Calculated properties

Ge2ZrSiO6 (space group No. 25) by DFT (PBE) => calculated Eg (direct) 2.304 eV
Nb4C3Si (space group P63/mmc) by r2SCAN meta-GGA => V/N 12.6 Å^3/atom
AlB3N2P2 (space group No. 187) by GFN1-xTB (tight binding) (remark: doubtful: it relaxed to a cell whose proportions differ from the given one's by over 8%) => V/N 11.0 Å^3/atom
CuAlTi2O6 (space group No. 146) by rigid-ion Morse (force field) => c44 54.67 GPa, Hill-averaged Poisson ratio 0.313, isotropic aggregate VP 7.744 km s⁻¹, transverse wave speed cT in a polycrystalline solid 4.044 km s⁻¹, elastic-constant Debye temperature TD 635.9 K
PdNi2Sn (space group Fm-3m) by DFT-LDA (remark: doubtful: it includes the strain energy of another functional's geometry) => enthalpy of formation -0.20 eV per atom
orthorhombic tridymite (SiO2) (space group No. 20), +2.4% isotropic strain within the (001) plane by DFT (PBE) => a 5.169 Å, unit-cell edge length b 9.137 Å, c 8.402 Å, theoretical density 2.011 g/cm3, average distance from each atom to its closest neighbor 1.621 Å, distance from silicon to the closest atom in its first coordination shell 1.616 Å; vs expt.: SiO2 (C2221): a = 5.034, b = 8.755, c = 8.212 Å (diffraction, on the paper's own axes); unstrained SiO2 (α-tridymite, C2221): density = 2.26 g/cm³ (natural mineral)
TiZrCrN3 (space group No. 107) by DFT (PBE) => theoretical density 6.187 g/cm3, average distance from each atom to its closest neighbor 2.055 Å, a 3.105 Å, c 12.98 Å, mean distance d_avg of the 6 nearest atoms from the Ti site 2.178 Å
ScGaAl2N4 (space group No. 156) by DFT (PBEsol) => calculated bandgap energy 2.91 eV
CdInGaO4 (space group No. 74) by HSE06@PBE => calculated bandgap energy 2.42 eV
Ba2ZrTiO6 (space group No. 123), -2% uniaxial strain parallel to [110] by DFT (PBE) => V/N 14.1 Å^3/atom
Ca2MgPdZn (space group Imm2) by DFT (PBEsol) => a 4.354 Å, unit-cell edge length b 8.885 Å, c 6.013 Å, theoretical density 3.944 g/cm3, average distance from each atom to its closest neighbor 2.817 Å
TiMo3Fe8 (space group No. 156), uniaxially strained by -1.5% along [0001], zero transverse strain by DFT-LDA => average distance from each atom to its closest neighbor 2.373 Å, distance from molybdenum to the closest atom in its first coordination shell 2.651 Å, largest Mo–ligand distance in the first coordination shell 2.832 Å